DFT results

orthorhombic Mg3O4Sr [Cmmm, #65] by optPBE-vdW => volume 11.7 Å³/atom
rhombohedral O6PbSn2Sr [R3, #146] by r²SCAN => volume 15.1 Å³/atom
trigonal H6InLiRu [P312, #149] by SevenNet-0+D3(BJ) (machine-learned potential) => volume 9.6 Å³/atom
monoclinic O4PbSi [P2/c, #13] by GGA-PBEsol => volume 10.5 Å³/atom
rhombohedral GeP8Si5 [R-3m, #166] by r²SCAN => volume 17.4 Å³/atom
MgAu3B [Amm2] by HISS => volume 16.4 Å³/atom
monoclinic Ir2Ni2V [C2/m, #12] by r²SCAN+rVV10 => volume 12.4 Å³/atom
cubic Nb3Ru [Pm-3n, #223] by AM05 => volume 16.5 Å³/atom
AlC2Ta3 MAX phase, +1.5% uniaxial strain along [1-100] by GGA-PBEsol => volume 13.1 Å³/atom [observed: unstrained AlC2Ta3 (P63/mmc): volume 13.18 Å³/atom (293 K, diffraction)]
GeHfO4 [Cmmm] by PET-OMAD-S+D3(BJ) (machine-learned potential) => volume 10.8 Å³/atom [observed: GeHfO4 (I41/a): volume 10.34 Å³/atom (diffraction)]
tetragonal TiAl3 (titanium trialuminide) [P4/mmm, #123] by HISS => volume 16.2 Å³/atom
ZnAlBO4 [I-4], at 8 GPa by HSE => volume 9.7 Å³/atom
rhombohedral CGeSi3 [R3m, #160] by GGA-PBEsol => volume 16.2 Å³/atom
hexagonal CuLuO2 [P63/mmc, #194] by SevenNet-l3i5 (machine-learned potential) => volume 14.5 Å³/atom
monoclinic Hf2O6Zr [Cm, #8] by GGA-PBEsol => volume 12.9 Å³/atom
hexagonal C2WZr [P-6, #174] by GGA-PBEsol => volume 11.9 Å³/atom
monoclinic HfO2 [P21/c], at 4 GPa by AM05 => volume 11.1 Å³/atom [observed: HfO2 (P21/c) at ambient pressure: volume 11.53 Å³/atom (diffraction)]
monoclinic Cu2Ga2O3S [Cm, #8] by r²SCAN => volume 12.2 Å³/atom
tetragonal Li3NaTe2 [P-4m2, #115] by PET-MAD-S 1.6+D3(BJ) (machine-learned potential) => volume 24.4 Å³/atom
trigonal AlCo2Ge2 [P-3m1, #164], -2% biaxial strain in the (0001) plane by vdW-DF2 => volume 14.6 Å³/atom
tetragonal Ba3O4Pt [I4/mmm, #139], -1% biaxial strain in the (001) plane by HSE => volume 17.9 Å³/atom
KAlS2 [R-3m] by PET-OMAD-S (machine-learned potential) => volume 20.1 Å³/atom
orthorhombic As3PRh6 [Fmm2, #42] by PET-MAD-S 1.6 (machine-learned potential) => volume 15.1 Å³/atom
monoclinic BrCl2I3Rb6 [C2, #5] by MACE-MPA-0 (machine-learned potential) => volume 45.0 Å³/atom
monoclinic Si3Sn5 [Cm, #8] by GGA-PBEsol => volume 28.8 Å³/atom
tetragonal As4In2SnZn [I-42m, #121] by DFT-LDA => volume 25.9 Å³/atom
rhombohedral Al3CuTi2 [R-3m, #166], +0.75% biaxial strain in the (11-20) plane by HSE => volume 15.4 Å³/atom
orthorhombic IrMgRuSn [Imm2, #44] by HSE => volume 15.4 Å³/atom
MoWIrNi [Fmmm] by r²SCAN => volume 14.0 Å³/atom
trigonal F6GeLiNa [P312, #149] by PET-MAD-S 1.6 (machine-learned potential) => volume 11.8 Å³/atom
Ni2In [Fd-3m] by HSE => volume 13.6 Å³/atom [observed: Ni2In (P63/mmc): volume 13.56 Å³/atom (diffraction)]
monoclinic Ga3GeMg6Si2 [C2, #5], -0.8% biaxial strain in the (001) plane by HISS => volume 19.2 Å³/atom